Relaxed structures from a DFT study of C on Se's site in CdSe (P63mc)

They can include metastable forms and reference structures, such as a clean host or a free molecule. Learned potentials proposed many of the starting structures, and made any amorphous part.

A periodic cell (CCd24Se23, charge -1, net moment 1 μB), relaxed in DD-RSH-CAM:
48
Lattice="8.6326 0 -7.0431 -4.3163 7.476 -7.0431 4.3163 7.476 7.0431" pbc="T T T"
Cd 6.261 9.03 -10.803
Cd 4.346 5.052 -10.601
Se 2.186 8.738 -8.083
Se 6.444 8.698 -8.044
Se 4.311 4.974 -7.933
Cd 6.499 6.225 -7.065
Cd 2.156 6.271 -7.102
Cd 0.033 9.933 -7.108
Cd 8.562 9.938 -7.08
Cd -2.149 6.215 -6.996
Cd 4.312 9.907 -7.026
Cd 6.45 13.677 -7.038
Cd 8.563 2.298 -6.6
Se 4.309 2.525 -4.399
C 8.693 2.518 -4.375
Se 2.131 6.248 -4.425
Se 6.577 6.18 -4.399
Se 0.039 9.986 -4.444
Se 4.348 9.978 -4.372
Se 8.653 10.003 -4.416
Se 6.522 13.857 -4.392
Se -2.119 6.343 -4.348
Cd 6.738 1.591 -3.796
Cd 4.341 5.049 -3.582
Cd 4.387 12.521 -3.554
Cd 2.163 1.267 -3.462
Cd 8.625 4.547 -3.498
Cd 2.164 8.731 -3.503
Cd 6.523 8.683 -3.547
Cd -0.017 4.988 -3.442
Se 4.281 4.981 -0.91
Se 6.447 8.701 -0.89
Se 10.786 8.705 -0.863
Se 4.312 12.445 -0.893
Se 0.004 12.451 -0.881
Se 2.109 1.244 -0.818
Se -0.027 4.796 -0.779
Se 8.61 4.94 -0.846
Se 2.122 8.664 -0.849
Cd 2.09 6.15 0.048
Cd 6.446 6.2 -0.012
Cd 4.285 9.946 -0.004
Cd 8.608 9.948 -0.005
Se 6.494 6.26 2.647
Se 4.311 9.973 2.65
Se 2.075 6.152 2.7
Cd 4.322 5.001 3.491
Cd 2.158 8.678 3.519

A periodic cell (CCd24Se23, charge -2), relaxed in DD-RSH-CAM:
48
Lattice="8.6326 0 -7.0431 -4.3163 7.476 -7.0431 4.3163 7.476 7.0431" pbc="T T T"
Cd 6.088 8.958 -10.703
Cd 4.34 5.032 -10.6
Se 2.131 8.718 -7.974
Se 6.442 8.696 -7.961
Se 4.306 4.96 -7.925
Cd 2.153 6.251 -7.067
Cd 4.287 9.942 -7.052
Cd 8.574 9.947 -7.067
Cd 6.484 6.221 -7.03
Cd -2.184 6.26 -7.015
Cd -0.028 9.914 -7.03
Cd 8.624 2.495 -6.541
Se 4.381 2.462 -4.372
C 8.648 2.5 -4.384
Se 2.182 6.231 -4.402
Se 6.557 6.198 -4.377
Se -2.133 6.311 -4.371
Se -0.046 9.942 -4.375
Se 4.334 9.975 -4.378
Se 8.662 9.986 -4.402
Se 6.491 13.782 -4.379
Cd 6.886 1.485 -3.678
Cd 8.668 4.532 -3.659
Cd 4.37 4.972 -3.557
Cd 2.201 1.276 -3.488
Cd -0.007 5.014 -3.498
Cd 2.137 8.743 -3.535
Cd 6.512 8.691 -3.542
Cd 4.362 12.496 -3.536
Se 2.075 1.273 -0.856
Se -0.025 4.9 -0.862
Se 4.285 4.964 -0.881
Se 8.627 4.96 -0.918
Se 2.134 8.696 -0.871
Se 6.467 8.705 -0.877
Se -0.014 12.455 -0.884
Se 4.29 12.454 -0.872
Se 10.842 8.741 -0.848
Cd 2.101 6.183 0.028
Cd 6.477 6.182 -0.023
Cd 10.746 6.233 0.008
Cd 4.296 9.949 -0.001
Cd 8.655 9.929 0.025
Se 6.483 6.245 2.641
Se 4.334 9.982 2.643
Se 2.112 6.219 2.673
Cd 4.303 4.98 3.48
Cd 2.186 8.704 3.56

A periodic cell (CCd24Se23, charge -1, net moment 1 μB), relaxed in DD-RSH-CAM with forces of up to 0.12 eV/Å left:
48
Lattice="8.6326 0 -7.0431 -4.3163 7.476 -7.0431 4.3163 7.476 7.0431" pbc="T T T"
Cd 6.057 8.766 -10.808
Cd 2.6 8.934 -10.517
Se 6.414 8.729 -8.058
Se 4.302 4.947 -7.94
Se 2.169 8.725 -7.88
Cd 2.16 6.218 -7.052
Cd 6.452 6.261 -7.094
Cd 8.564 9.937 -7.093
Cd 4.381 2.462 -6.991
Cd -0.014 9.953 -7.034
Cd 4.331 9.986 -7.01
Cd 8.79 2.534 -6.608
C 8.625 2.53 -4.396
Se -2.15 6.208 -4.398
Se 2.162 6.238 -4.394
Se 6.473 6.255 -4.433
Se -0.146 9.936 -4.382
Se 8.665 9.939 -4.417
Se 4.312 10 -4.355
Se 6.511 13.834 -4.388
Se 4.478 2.46 -4.339
Cd 8.499 4.635 -3.75
Cd 2.086 8.757 -3.551
Cd 8.609 12.447 -3.57
Cd 2.246 1.269 -3.522
Cd 0.019 4.973 -3.474
Cd 4.337 4.979 -3.546
Cd 6.495 8.729 -3.501
Cd 4.369 12.53 -3.536
Cd 10.829 8.692 -3.439
Se 8.636 4.96 -0.985
Se 2.136 1.243 -0.869
Se 4.293 4.985 -0.876
Se 2.138 8.717 -0.889
Se 4.311 12.444 -0.88
Se -0.025 12.453 -0.884
Se -0.01 4.942 -0.83
Se 6.507 8.715 -0.846
Se 10.931 8.784 -0.777
Cd 2.127 6.231 0.043
Cd 6.5 6.178 -0.031
Cd 10.745 6.248 -0.015
Cd 4.31 9.943 0
Cd 2.144 13.691 -0.003
Se 6.47 6.23 2.637
Se 2.064 6.191 2.694
Se 4.35 9.95 2.653
Cd 4.278 4.977 3.489

A periodic cell (CCd24Se23, charge +2, net moment 2 μB), relaxed in DD-RSH-CAM with forces of up to 0.16 eV/Å left:
48
Lattice="8.6326 0 -7.0431 -4.3163 7.476 -7.0431 4.3163 7.476 7.0431" pbc="T T T"
Cd 1.646 8.435 -10.341
Se 6.404 8.781 -8.327
Se 4.248 4.966 -7.872
Se 2.206 8.679 -7.863
Cd 6.352 6.391 -7.218
Cd 8.26 2.646 -7.085
Cd 8.497 9.908 -7.147
Cd 4.412 9.956 -7.133
Cd 2.103 6.186 -6.948
Cd 0.237 10.115 -6.932
Se 6.407 6.311 -4.523
Se 8.544 9.94 -4.472
Se 4.297 9.983 -4.493
Se 6.494 13.676 -4.394
Se 4.259 2.58 -4.306
Se -2.18 6.114 -4.324
Se 2.154 6.263 -4.325
Se 0.11 10.078 -4.337
Cd -2.113 8.72 -4.031
Cd 2.085 1.333 -3.461
Cd 2.206 8.746 -3.457
Cd 6.396 8.775 -3.494
Cd 10.715 8.794 -3.544
Cd 4.337 12.405 -3.512
Cd 8.603 12.371 -3.453
Cd 0.035 5.036 -3.42
Cd 4.339 5.1 -3.442
Cd 0.035 12.532 -3.409
Cd 8.572 5.639 -3.331
Se 6.401 8.699 -0.851
Se 10.611 8.715 -0.867
Se 4.345 12.378 -0.87
Se 4.3 5.045 -0.821
Se 8.53 5.016 -0.836
Se -0.065 5.078 -0.778
Se 2.118 8.739 -0.824
Se -0.088 12.457 -0.804
Se 2.391 1.09 -0.562
Cd 10.715 6.234 0.019
Cd 2.134 6.263 0.047
Cd 4.278 9.924 0.096
Cd 8.485 9.978 0.071
Cd 2.157 13.378 0.116
Cd 6.413 6.276 0.164
C 1.383 1.706 0.893
Se 2.203 6.271 2.687
Se 6.513 6.315 2.802
Se 4.277 10.022 2.756

A periodic cell (CCd24Se23, charge +2), relaxed in DD-RSH-CAM with forces of up to 0.16 eV/Å left:
48
Lattice="8.6326 0 -7.0431 -4.3163 7.476 -7.0431 4.3163 7.476 7.0431" pbc="T T T"
Cd 1.638 8.434 -10.363
Se 6.404 8.807 -8.355
Se 4.257 4.972 -7.864
Se 2.218 8.68 -7.881
Cd 6.352 6.427 -7.226
Cd 8.49 9.922 -7.163
Cd 8.226 2.668 -7.117
Cd 4.422 9.961 -7.134
Cd 2.116 6.193 -6.949
Cd 0.313 10.115 -6.849
Se 6.403 6.294 -4.53
Se 8.532 9.931 -4.493
Se 4.313 9.98 -4.496
Se 6.499 13.672 -4.406
Se 4.224 2.564 -4.304
Se -2.185 6.095 -4.282
Se 2.164 6.258 -4.328
Se 0.143 10.071 -4.278
Cd -2.098 8.712 -4.068
Cd 10.703 8.784 -3.567
Cd 6.401 8.754 -3.496
Cd 4.328 12.41 -3.534
Cd 2.049 1.337 -3.388
Cd 0.045 5.026 -3.424
Cd 4.34 5.076 -3.443
Cd 2.243 8.731 -3.439
Cd 8.586 12.345 -3.446
Cd 0.05 12.545 -3.41
Cd 8.57 5.626 -3.333
Se 6.391 8.695 -0.857
Se 10.578 8.724 -0.901
Se 4.353 12.394 -0.886
Se 4.293 5.013 -0.814
Se 8.534 5.019 -0.832
Se -0.079 5.108 -0.797
Se 2.119 8.745 -0.812
Se -0.064 12.487 -0.8
Se 2.375 1.122 -0.538
Cd 2.133 6.262 0.04
Cd 10.721 6.251 0.004
Cd 4.282 9.934 0.089
Cd 8.472 9.981 0.071
Cd 6.408 6.275 0.156
Cd 2.191 13.33 0.186
C 1.325 1.715 0.875
Se 2.204 6.251 2.681
Se 4.267 10.016 2.745
Se 6.516 6.334 2.795

A periodic cell (CCd24Se23, charge +1, net moment 1 μB), relaxed in DD-RSH-CAM with forces of up to 0.14 eV/Å left:
48
Lattice="8.6326 0 -7.0431 -4.3163 7.476 -7.0431 4.3163 7.476 7.0431" pbc="T T T"
Cd 4.354 5.023 -10.601
Cd 2.665 8.956 -10.448
C 4.8 9.729 -10.433
Se 5.701 9.143 -8.863
Se 4.22 4.97 -7.934
Se 2.045 8.712 -7.862
Cd 4.267 2.503 -6.955
Cd 2.086 6.26 -6.992
Cd 4.137 10.052 -6.954
Cd 6.404 13.695 -6.892
Cd 6.383 5.758 -6.835
Cd -2.359 8.827 -4.741
Se -2.131 6.171 -4.529
Se 2.252 6.218 -4.367
Se 0.051 9.96 -4.385
Se 4.405 9.954 -4.352
Se 8.643 9.957 -4.396
Se 4.587 2.47 -4.327
Se 6.678 6.094 -4.297
Se 6.561 13.883 -4.289
Cd 0.037 5.014 -3.657
Cd 2.387 1.27 -3.476
Cd 4.409 4.973 -3.501
Cd 6.521 8.633 -3.495
Cd 10.763 8.597 -3.548
Cd 2.206 8.728 -3.539
Cd 4.443 12.483 -3.525
Cd 8.706 4.478 -3.304
Se -0.039 5.064 -0.963
Se 4.274 5.091 -0.855
Se 2.149 8.682 -0.86
Se 10.698 8.687 -0.882
Se 4.324 12.389 -0.872
Se -0.133 12.486 -0.931
Cd -0.046 2.491 -0.772
Se 6.455 8.756 -0.845
Se 2.204 1.246 -0.72
Se 8.531 5.092 -0.713
Cd 2.115 13.556 -0.119
Cd 4.408 2.661 0.051
Cd 2.105 6.21 0.107
Cd 6.396 6.317 0.132
Cd 4.304 9.933 0.09
Cd 0.274 10.169 0.077
Se 2.035 6.084 2.712
Se 6.519 6.244 2.772
Se 4.39 9.886 2.778
Cd 4.301 4.978 3.445
